Computed values

Task: estimate the optB88-vdW result for Hf3ZrS5Te3 (P3m1).
Answer: DOS within ~0.4 eV of E_F 0.279 states/eV per atom

Q: What does GGA-PBEsol give for the In-Ir-Li compound InIrLi2 (I4/mmm)?
A: The volume is 15 A^3/atom.
Experimentally, InIrLi2 (Fm-3m) has a volume of 17.01 Å³/atom (diffraction).

Task: estimate the rVV10 result for the titanium vanadium manganese sulfide TiVMn2S8 (P1).
Answer: formation enthalpy -0.9 eV atom⁻¹

Task: estimate the GGA-PBEsol result for Li2MnSnS4 (Pc).
Answer: volume 22 A^3/atom

Task: estimate the PET-OMat-S (machine-learned potential) result for the Ir-Co compound Ir2Co3 (I4/mmm).
Answer: formation enthalpy 0.1 eV atom⁻¹

Task: estimate the BEEF-vdW result for the chromium titanium telluride CrTi2Te4 (C2/m) (collinear up-up-down state) (remark: doubtful).
Answer: ΔE relative to the FM-initialised state 48.60 meV per Cr atom

Task: estimate the HSE result for cadmium hexafluorozirconate (P-31c) (-1% (0001) biaxial strain).
Answer: theoretical E_gap 8.1 eV

Task: estimate the r²SCAN result for MoAsP (Pca21) (-1% biaxial strain in the (001) plane).
Answer: DOS within ~0.4 eV of E_F 0.215 states/eV per atom, ΔE vs. the undeformed cell 3.373 meV/atom and average in-plane normal stress (+ tensile, − compressive) -3.465 GPa

Q: What does r²SCAN give for Cu1 Ga2 Mn1 Rh2 Ti2 (P-4m2)?
A: The formation enthalpy is -0.6 eV atom⁻¹.

Q: What does GAM give for CeCuHf2N4 (Cmcm) (remark: doubtful: it includes the strain energy of another functional's geometry)?
A: The formation enthalpy is -0.7 eV atom⁻¹.

Task: estimate the LDA result for the barium strontium cadmium telluride Ba2SrCdTe4 (P2/m).
Answer: volume 36 A^3/atom

Task: estimate the LDA result for B1 yttrium(III) nitride (-1% (111) biaxial strain).
Answer: ΔE vs. the undeformed cell 3.463 meV/atom and average in-plane normal stress (+ tensile, − compressive) -4.056 GPa

Q: What does r²SCAN give for Fe2PtAu3Ir2 (Pmmm) (+1.6% biaxial strain in the (010) plane)?
A: The DOS within ~0.2 eV of E_F is 0.690 states/eV per atom, the electron spin polarization in an energy window around E_F is -46.46 % and the maximum atom-resolved spin moment is 3.445 μB.

Task: estimate the GAM result for In4N2AsSb (P-4m2) (+1.5% uniaxial strain along [100], other dimensions held).
Answer: DOS within ~0.2 eV of E_F 0.253 states/eV per atom

Q: What does MS1 give for ordered MoS0.5Te1.5 (P-6m2) (P3m1 ordering, 12% unlike pairs) (remark: doubtful: it includes the strain energy of another functional's geometry)?
A: The relative energy vs. the P3m1 ordering with 22% heteroatomic pairs is 8.423 meV/atom.

Task: estimate the r2SCANh result for ordered MgHf0.5Zr0.5N2 (P2/m) (+2% (001) biaxial strain).
Answer: theoretical E_gap 2.0 eV